Cr23C6-type Ni23B6 / DFT (PBE) / maximum spin magnetic moment on a single atom: 0.426 μB
La2O3 in P-3m1, N substituting for O (6-fold site), under -1% of biaxial strain in the (0001) plane, 1 in 18 / DFT (PBEsol) (remark: doubtful) / maximum spin magnetic moment on a single atom: 0.523 μB
Co4Mo3VSi4 in P-43m / AM05 / maximum spin magnetic moment on a single atom: 0.491 μB
wolframite WNiO4, (001) slab, t_film = 7.4 Å / LAK / maximum spin magnetic moment on a single atom: 1.704 μB
PVO4 in I-4, (100) slab, t_film = 5.2 Å / WC / maximum spin magnetic moment on a single atom: 1.908 μB
wolframite-type WMnO4, (001) slab, t_film = 7.5 Å / HSE06 hybrid DFT / maximum spin magnetic moment on a single atom: 4.544 μB
CrF3 in R-3c / r2SCAN meta-GGA / maximum spin magnetic moment on a single atom: 2.413 μB [measured: ordered moment = 3 μB (for Cr, 4.2 K)]
InVB2O6 in R-3 / SCAN / maximum spin magnetic moment on a single atom: 1.848 μB
CoC2N2S2 in C2/m / r²SCANh / maximum spin magnetic moment on a single atom: 0.866 μB [measured: ordered moment = 3.02 μB (for Co, 1.5 K, neutron powder diffraction)]
NiO8ICl in R3 / DFT-LDA / maximum spin magnetic moment on a single atom: 1.530 μB
TiZrPb2O6 in Pmm2, P_O center (next to 2 Zr), doped with 8.33% phosphorus / PBEsol+U / maximum spin magnetic moment on a single atom: 0.365 μB
monoclinic CsHSO4, N_O center (site 3 of 4), 1-in-16 replacement / DFT (PBEsol) (remark: doubtful) / maximum spin magnetic moment on a single atom: 0.222 μB